At the PBE0 level, fangite (Tl3AsS4) shows a calculated min. direct gap of 3.38 eV. In the lab, Tl3AsS4 (Pnma) shows a band gap of 1.8 eV. According to PBE+U, cubic silver orthomolybdate (space group No. 227) has a calculated min. direct gap of 1.91 eV. In the lab, it shows an optical gap of 3.38 eV (the highest of five samples, the lowest being 3.30 eV, at an unstated temperature, by diffuse reflectance, on a powder). At the PBE0 level, hexagonal lanthanum tribromide (space group No. 176) (structure from r2SCAN with the rVV10 vdW correction) shows a calculated min. direct gap of 5.37 eV. When it is measured, the band gap is 5.9 eV. At the LAK level, bowieite (dirhodium trisulfide) shows a calculated min. direct gap of 0.68 eV. Experiment gives it a band gap of 0.8 eV (300 K, thermal activation). At the DFT-LDA level, monoclinic osmium tetraoxide (space group No. 15) shows a calculated min. direct gap of 3.32 eV. At the CAM-B3LYP level, Ag7PbP3S12 (space group P21/c) (on the r2SCAN structure) shows a calculated min. direct gap of 5.42 eV. At the r²SCAN0 level, aragonite calcium carbonate (space group No. 62) shows a calculated min. direct gap of 7.49 eV. At the PBE0 level, NaCl-type lithium hydride shows a calculated min. direct gap of 4.63 eV. At the HSEsol level, alpha-tristrontium phosphate (space group No. 166) shows a calculated min. direct gap of 7.66 eV. According to HSE06 hybrid DFT, Ba2ZnWO6 (space group Fm-3m) (on the r2SCAN structure) has a calculated min. direct gap of 4.56 eV. According to LC-ωPBE, gurimite (barium orthovanadate) (structure relaxed at the r²SCAN level) has a calculated min. direct gap of 11.14 eV. Experimentally, it has a band gap of 3.8 eV (powder, diffuse reflectance). At the HISS level, CdCl2 (space group R-3m) (on the r2SCAN+rVV10 structure) shows a calculated min. direct gap of 5.86 eV. In experiments on it, the band gap is 6.4 eV (single crystal, near-normal-incidence reflectance).